First-principles data

La3W2N6 (No. 139); PET-OMAD-S (machine-learned potential); formation energy from the elements: -1.02 eV/atom
barium metaantimonate (BaSb2O6) (No. 162); TM; cell volume per atom: 15.8 Å3/atom; vs experiment: volume = 15.59 Å³/atom (294 K, diffraction)
RuPt8 (No. 139); PET-OMAD-S (machine-learned potential); G_H: 78.64 GPa; E_Hill: 215.5 GPa; elastic modulus C11: 388.3 GPa; elastic modulus C12: 202.5 GPa; elastic modulus C13: 238.9 GPa; elastic modulus C33: 352.6 GPa
In5GaP2As4 (No. 156), As_P^0 center (next to 4 In), supercell size: 36 atoms; HSE12s; calculated largest eigenvalue gap in the neighborhood of the Fermi level: 0.478 eV; calculated HOMO-LUMO gap: 0.478 eV
VSnSe4 (No. 2); HSE06+D3(BJ); magnetic moment per atom: 0.24 μ_B/atom
Mo2Ru5 (No. 166), (10-11) slab, film 9.3 angstroms in thickness; EV93; density of states within about 0.2 eV of the Fermi energy: 1.294 states/eV per atom
Mo4W5Ir3Pt3Al9 (No. 1); r2SCAN; crystallographic density D_x: 12.40 g/cm3; average nearest-neighbour interatomic distance: 2.511 Å; lattice parameter a: 6.949 Å; length of lattice vector b: 6.960 Å; cell parameter along the c axis: 8.632 Å; average distance d_avg from Mo to the 12 nearest atoms: 2.826 Å
ordered W0.75Mo0.25Se1.75Te0.25 (No. 6), Te_Se^0 center (site 4 of 7), supercell size: 24 atoms; HSE06+D3(BJ); calculated largest eigenvalue gap in the neighborhood of the Fermi level: 1.304 eV; calculated HOMO-LUMO gap: 1.304 eV
Ni3AgCu4 (Pmm2), neutral Ni vacancy (next to 6 Cu and 6 Ni), 32-atom cell, from the pure elements; PET-OMat-S (machine-learned potential); ΔE_f: 1.50 eV
Ti2As, (001) film, about 14 Å thick, with Zr for the outermost Ti; LDA; calculated E_g: 0.00 eV
Hf3TaRh2 (P4/mmm); PET-MAD-S 1.6 (machine-learned potential); formation energy from the elements: -0.59 eV/atom
Ni6HfGe4 (No. 187); HSE12s; density of states within about 0.4 eV of the Fermi energy: 0.357 states/eV per atom
potassium hexafluoroiridate(V) (KIrF6) (No. 166), (11-20) slab, film 15.2 angstroms in thickness; mBEEF; magnetic moment per atom: 0.25 μ_B/atom
Ca2Pt7GaP3 (F222), Sb substituting for P (4-fold site), 1 in 12; r2SCAN; substitution energy E_sub: 1.69 eV
TaRh2 (No. 63); WC; density of states within about 0.2 eV of the Fermi energy: 0.664 states/eV per atom
ordered Mg0.375Cd0.25Zn0.375O (No. 6), Li_Zn center (site 3 of 3), on 1 of 6 sublattice sites; vdW-DF2 (remark: doubtful: it includes the strain energy of another functional's geometry); substitution energy E_sub: 0.60 eV